Calculated properties

Li3Ni2In3O8 [C2]
functional: r2SCAN+U
V/N: 10.3 Å³ per atom

Ru<sub>3</sub>Hf<sub>3</sub>Ge<sub>2</sub>P [P-62m]
functional: r2SCAN
V/N: 15.8 Å³ per atom

TaCoO₄ [I4₁md]
functional: r2SCAN
V/N: 10.2 Å³ per atom

AlLiSiS<sub>4</sub> [I-4]
functional: r2SCAN
V/N: 21.3 Å³ per atom

dipotassium monoxide (K<sub>2</sub>O) [P4<sub>2</sub>/mnm]
functional: PBE
V/N: 26.8 Å³ per atom
observed: K2O (Fm-3m): volume = 22.22 Å³/atom (diffraction)

Nb3Fe8Al9 [P4/mmm]
functional: r2SCAN
V/N: 13.6 Å³ per atom

bismuth zinc titanate (Bi<sub>2</sub>ZnTiO<sub>6</sub>) [I4mm]
functional: r2SCAN+rVV10
V/N: 13.1 Å³ per atom

Fe₂TbSi₂ [I4/mmm]
functional: PBE
V/N: 15.0 Å³ per atom

CrLiCl<sub>4</sub> [P2/c]
functional: PBE
V/N: 21.9 Å³ per atom

VFe<sub>2</sub>O<sub>5</sub> [P-1]
functional: r2SCAN+rVV10
V/N: 10.1 Å³ per atom

Sr3Pt17Au5 [R-3m]
functional: r2SCAN
V/N: 18.6 Å³ per atom

Sn<sub>3</sub>Ga<sub>4</sub>Pt<sub>3</sub> [Im-3m]
functional: r2SCAN
V/N: 19.2 Å³ per atom

Al<sub>2</sub>PtMn<sub>2</sub> [Cmmm]
functional: r2SCAN+rVV10
V/N: 14.2 Å³ per atom

indium monobismuthide (InBi) [P4/nmm]
functional: PBE
V/N: 31.3 Å³ per atom
observed: volume = 29.88 Å³/atom (diffraction)

antimony sesquioxide (Sb<sub>2</sub>O<sub>3</sub>) [P2<sub>1</sub>/c]
functional: r2SCAN
V/N: 18.4 Å³ per atom
observed: Sb2O3 (Fd-3m): volume = 17.17 Å³/atom (diffraction)

Nb<sub>2</sub>Ta<sub>4</sub>As<sub>3</sub> [Amm2]
functional: PBE
V/N: 18.0 Å³ per atom